Computed values

1. VMgLiO₄ in Cmcm, no. 63, nitrogen dopant on an oxygen site (N_{O}) (4-fold site), 1 out of 16: DFT-PBE calculated widest gap near the Fermi level 2.067 eV, calculated gap between filled and empty levels 0.371 eV [experiment: undoped VMgLiO4 (Cmcm): band gap = 3.43 eV (powder, UV-Vis diffuse reflectance)]
2. TiZrPb₂O₆ in P4mm, no. 99, neutral oxygen vacancy (VO) (next to 1 Zr), 30-site supercell: hybrid DFT (HSE06) calculated widest gap near the Fermi level 1.667 eV, calculated gap between filled and empty levels 1.590 eV
3. InGaAl2N4 in P-42m, Si substituting for N, 1 in 16: DFT-PBE calculated widest gap near the Fermi level 0.767 eV
4. MgZn2O3 in I-4m2, under -2.4% of biaxial strain in the (001) plane: HSEsol calculated widest gap near the Fermi level 3.071 eV, calculated gap between filled and empty levels 3.071 eV [experiment: MgZn2O3 (alloy, P63mc): band gap = 3.99 eV (film, optical transmission)]
5. Al4SbAs3 in P-43m, P substituting for Sb, 1 in 4: PBE0@PBE calculated widest gap near the Fermi level 2.190 eV, calculated gap between filled and empty levels 2.190 eV
6. InSc₂YN₄ in I4̄m2, no. 119, neutral nitrogen vacancy (VN) (next to 2 In, 3 Sc and 1 Y), biaxially strained by -0.75% in the (001) plane, cell of 40 atoms: DFT (LDA) calculated widest gap near the Fermi level 0.289 eV, calculated gap between filled and empty levels 0.000 eV
7. Sc3AlN4 in C2/m, neutral Al vacancy, 32-atom cell: hybrid DFT (HSE06) (remark: doubtful: the moment doesn't fit the electron count, so bands are partly filled on this k-mesh) calculated widest gap near the Fermi level 1.087 eV, calculated gap between filled and empty levels 0.000 eV, net spin moment of the cell 2.248 μB, largest spin moment on one atom 0.310 μB
8. ordered Ga₀.₈Al₀.₂P in Imm2, no. 44, neutral phosphorus vacancy (VP) (next to 2 Al and 2 Ga), 30-site supercell: DFT-PBE calculated widest gap near the Fermi level 0.623 eV, calculated gap between filled and empty levels 0.000 eV